First-principles data

At the DFT-PBEsol level, In<sub>2</sub>N<sub>8</sub>Si<sub>3</sub>Zn<sub>3</sub> (Pm, no. 6) (uniaxial strain ε = -1% along [100]) shows a CBM effective mass of 0.22 m0. According to EAM (force field), WMo3 (C2/m) (R-3m order) has a ΔE relative to the P2/m configuration of 0.382 meV/atom. At the PET-OMat-S+D3(BJ) (machine-learned potential) level, a sheet of SnGeBi4Se8 shows a formation enthalpy of -0.3 eV/atom. According to MACE-MPA-0 (machine-learned potential), GaInS<sub>3</sub> (R32, no. 155) has an elastic stiffness constant C<sub>44</sub> of 14.38 GPa. According to SevenNet-0 (machine-learned potential), O<sub>6</sub>RuSr<sub>2</sub>Zr (C2/m, no. 12) has a Hill shear modulus of 50.83 GPa and a VRH-averaged elastic modulus E of 137.4 GPa. At the DFT-PBE level, GaInN<sub>6</sub>Sc<sub>4</sub> (C2/m, no. 12) (biaxial ε<sub>∥</sub> = -3%, (001) plane) shows a maximum first-shell N–neighbour separation r<sub>max</sub> of 2.389 angstrom and an ε<sub>zz</sub> (z normal to the (001) plane) of 2.849 %. At the DFT-PBE level, PdSb (Fm-3m, no. 225) shows a volume per atom of 21 Å3/atom. Experiment gives PdSb (P63/mmc) a volume of 20.10 Å³/atom (diffraction). According to DFT-PBEsol, ordered GaAs<sub>0.75</sub>P<sub>0.25</sub> (P-43m, no. 215) has a volume per atom of 22 Å3/atom. According to PET-OMat-S (machine-learned potential), ordered Ti<sub>0.5</sub>Hf<sub>0.5</sub>N (P-6m2, no. 187) has a compression modulus of 209 GPa. At the DFT (LDA) level, rutile SnO2 (P42/mnm) (remark: without LO-TO splitting) shows a top zone-centre optical mode of 755 1/cm. Measurements on it find a highest zone-centre phonon of 776 cm⁻¹ (rutile, single crystal, B2g, Raman). At the DFT-PBEsol level, Ag<sub>4</sub>NiPdSn<sub>2</sub> (P-4m2, no. 115) shows a crystallographic density D<sub>x</sub> of 10.32 g/cm3, a ⟨d<sub>NN</sub>⟩ of 2.762 angstrom, a length of lattice vector a of 4.179 angstrom, a c of 7.681 angstrom and an avg. NN distance at the Pd site (12 neighbors) of 2.810 angstrom. At the PBEsol+U level, CaO<sub>6</sub>PbTi<sub>2</sub> (Amm2, no. 38) (remark: doubtful: it relaxed to a cell whose proportions differ from the given one's by over 8%) shows a volume per atom of 12 Å3/atom. According to DFT-HSE06, rock-salt PbTe (Fm-3m, no. 225) has a calculated band-gap energy of 1.2 eV. Experiment gives PbTe (Fm-3m) a band gap of 0.32 eV (direct). At the PBE+D3(BJ) level, SSe<sub>5</sub>V<sub>2</sub>Zr (P3m1, no. 156) shows a calculated band-gap energy of 0.0 eV. According to HSE06@PBE, BaGa<sub>4</sub>SrTe<sub>8</sub> (C2, no. 5) has a calculated minimum vertical band gap of 1.257 eV. According to PBE+D3(BJ), In3GaTeSe3 (P3m1) (-3.6% uniaxial strain along [1-100]) has an elastic strain energy of 6.325 meV/atom and a uniaxial tensile stress (negative in compression) of -1.911 GPa. According to GFN1-xTB (tight binding), W3NbS8 (P-6m2) has a density of electronic states g(E) within roughly 0.4 eV on either side of the Fermi level of 0.260 states/eV per atom. According to PBE+D3, In2SeS (P63mc) has a m<sub>h</sub>* (harmonic average over directions) of 0.204 m0. At the DFT-PBE level, ordered GaSb<sub>0.8</sub>As<sub>0.2</sub> (I-4m2, no. 119) shows a formation enthalpy of -0.2 eV/atom. According to PBE+SOC, a two-dimensional structure of S<sub>2</sub>Sn has a m<sub>h</sub>* (harmonic average over directions) of 0.858 m0. At the MACE-MPA-0 (machine-learned potential) level, InPbTe<sub>2</sub> (P4/mmm, no. 123) shows an elastic stiffness constant C<sub>44</sub> of 11.73 GPa, a Poisson's ratio (Voigt–Reuss–Hill average) of 0.298, a longitudinal sound velocity v<sub>l</sub> (polycrystalline) of 2.855 km s⁻¹, a polycrystalline shear wave velocity of 1.531 km s⁻¹ and a Debye temperature from elastic constants of 157.8 K. According to vdW-DF-cx, AlCu (P4/mmm) (+1.5% biaxial strain in the (001) plane) has a calculated band-gap energy of 0.0 eV. When unstrained AlCu (body-centered orthorhombic) is measured, the band gap is 0 eV (metallic, no gap). At the PBE+U+D3(BJ)-ATM level, shcherbinaite (O<sub>5</sub>V<sub>2</sub>) shows a static relative permittivity of 15. When it is measured, the static permittivity is 14. According to GLLB-SC, KLiBrI (R3m) (at 1.5 GPa) (remark: doubtful) has a m<sub>h</sub>* (harmonic average over directions) of 0.949 m0. According to DFT-PBE, BaO<sub>6</sub>SrTi<sub>2</sub> (Cm, no. 8) (+4.5% equibiaxial strain in (001), other strain components zero) has a calculated band-gap energy of 2.4 eV. In experiments on Ba0.5Sr0.5TiO3 (alloy, Pm-3m), the optical gap is 3.05 eV (film, spin-coated at 5500 rpm on Si(100), annealed 850 C, reflectance Tauc plot). At the DFT-PBEsol level, Ag<sub>3</sub>CsO<sub>2</sub> (P-3m1, no. 164) shows a calculated minimum vertical band gap of 1.452 eV. At the DFT-PBEsol level, AlN<sub>8</sub>ScY<sub>6</sub> (C2/m, no. 12) (biaxial ε<sub>∥</sub> = +0.5%, (001) plane) shows a maximum first-shell N–neighbour separation r<sub>max</sub> of 2.418 angstrom and an ε<sub>zz</sub> (z normal to the (001) plane) of -0.302 %. According to RPBE, Se<sub>4</sub>VW (P2<sub>1</sub>/c, no. 14) (ferromagnetic) has a total magnetic moment per atom of 0.2 μB/atom. According to DFT-PBEsol, TiWAs2 (Imm2) (+1% biaxial strain in the (010) plane) has a lowest ω<sub>opt</sub>(Γ) (< 0 if imaginary) of 137.4 1/cm. At the DFT-PBE level, Cd<sub>3</sub>S<sub>4</sub>Sn (Pm-3m, no. 221) shows a density of electronic states g(E) within roughly 0.2 eV on either side of the Fermi level of 0.153 states/eV per atom. According to PET-OMat-S (machine-learned potential), AlAsInP (R3m, no. 160) (biaxial ε<sub>∥</sub> = +2%, (0001) plane) has an elastic strain energy of 7.883 meV/atom and a half-trace of the in-plane stress tensor (compression negative) of 2.443 GPa. According to PET-OMat-S (machine-learned potential), NiAs-type MnSe has a volume per atom of 19 Å3/atom. Experimentally, MnSe (P63mc) has a volume of 24.70 Å³/atom (diffraction).